Calculated properties

- Fe₃MnGe₈ (space group C222, no. 21), -2% uniaxial deformation along [010]: PET-OMat-S (machine-learned potential) V/N 14.4 Å³/atom
- Sr2SnTiO6 (space group P4/mmm), started as P4mm: GGA-PBEsol V/N 12.6 Å³/atom
- NaLiCu2Se2 (space group P4mm), +3% uniaxial strain along [001]: MACE-MPA-0 (machine-learned potential) V/N 18.7 Å³/atom
- anatase-type zirconia (space group I4₁/amd, no. 141): rigid-ion Morse (force field) V/N 14.2 Å³/atom; vs measured: ZrO2 (P21/c): volume 11.88 Å³/atom (diffraction)
- Cs₂CO₃ (cesium carbonate) (space group P6₃/mcm, no. 193): r²SCAN V/N 20.6 Å³/atom; vs measured: Cs2CO3 (P21/c): volume 21.21 Å³/atom (diffraction)
- Ti₃SrBa₂O₉ (space group Cmmm, no. 65), under 12 GPa: GGA-PBE V/N 12.0 Å³/atom
- ordered Sn₀.₅Ge₀.₅ (space group P3̄m1, no. 164): r²SCAN V/N 28.8 Å³/atom
- ordered Ga₀.₅Al₀.₅Sb (space group Cm, no. 8): MACE-MPA-0 (machine-learned potential) V/N 29.8 Å³/atom
- TeSe (space group P1, no. 1), P1-ordered, unlike-pair fraction 67%: GGA-PBE V/N 31.3 Å³/atom
- Ni₃Co₂Si₁₀ (space group C2/m, no. 12), (001) in-plane biaxial strain of -1%: PET-OMat-S (machine-learned potential) V/N 12.9 Å³/atom
- SnIn₂CdO₆ (space group P3̄m1, no. 164): r2SCAN+D3(BJ) V/N 13.3 Å³/atom
- NbTi3Si4 (space group Pmmm): PW91 V/N 15.1 Å³/atom
- Ti (titanium) (space group P6/mmm, no. 191), (112̄0) in-plane biaxial strain of +0.8%: EAM (force field) V/N 17.7 Å³/atom; vs measured: unstrained Ti (P63/mmc): volume 17.66 Å³/atom (diffraction)
- Al₂O₃ (alumina) (space group R3m, no. 160): GGA-PBE V/N 9.4 Å³/atom; vs measured: Al2O3 (R-3c): volume 8.53 Å³/atom (diffraction)
- Al (aluminum): r²SCAN V/N 15.9 Å³/atom; vs measured: volume 16.41 Å³/atom (diffraction)
- ordered Hf₀.₅Zr₀.₅Se₂ (space group P3̄m1, no. 164): PBE+D3(BJ) V/N 24.3 Å³/atom
- Mo₃NbS₇Se (space group P3m1, no. 156), under 4 GPa: GFN1-xTB (tight binding) V/N 16.5 Å³/atom
- zinc-blende boron arsenide: r2SCAN+D3(BJ) V/N 13.5 Å³/atom; vs measured: volume 13.63 Å³/atom (diffraction)
- Nb₂TaK₃O₉ (space group Cmmm, no. 65), -1% uniaxial deformation along [010]: GGA-PBEsol V/N 12.6 Å³/atom
- RbBr (rubidium bromide) (space group Pm3̄m, no. 221): GGA-PBEsol V/N 33.9 Å³/atom; vs measured: RbBr (Fm-3m): volume 40.65 Å³/atom (diffraction)
- NbErC₂ (space group R3̄m, no. 166): r²SCAN V/N 12.8 Å³/atom
- ZrSi₅N₈ (space group I4̄, no. 82): LDA V/N 10.3 Å³/atom
- AlCuNi (space group Imm2, no. 44): GGA-PBE V/N 12.2 Å³/atom
- Al3NPAs (space group P3m1): PET-MAD-S 1.6 (machine-learned potential) V/N 17.6 Å³/atom
- ordered ZnS₀.₅Se₀.₅ (space group P3m1, no. 156), (112̄0) in-plane biaxial strain of +1%: r²SCAN V/N 21.4 Å³/atom
- NbNa₃S₄ (space group P4̄3m, no. 215): GGA-PBEsol V/N 40.3 Å³/atom
- Ta₂O₅ (tantalum pentoxide) (space group Pmmn, no. 59), -1.5% uniaxial deformation along [010]: PET-OMAD-S (machine-learned potential) V/N 13.7 Å³/atom; vs measured: unstrained Ta2O5 (Pmmm): volume 12.73 Å³/atom (diffraction)
- MoSe₂ (molybdenum diselenide) (space group Pa3̄, no. 205), under 3 GPa: SevenNet-l3i5 (machine-learned potential) V/N 19.7 Å³/atom
- AlFe₃H (space group Pm3̄m, no. 221), ferromagnetic (111) planes stacked antiferromagnetically: GGA-PBEsol V/N 9.4 Å³/atom
- MoW₂O₉ (space group Cmmm, no. 65): SevenNet-l3i5 (machine-learned potential) V/N 15.6 Å³/atom
- cubic aluminum phosphide: PET-MAD-S 1.6 (machine-learned potential) V/N 20.5 Å³/atom
- FeB-type TiSi (space group Pnma): GGA-PBE V/N 15.0 Å³/atom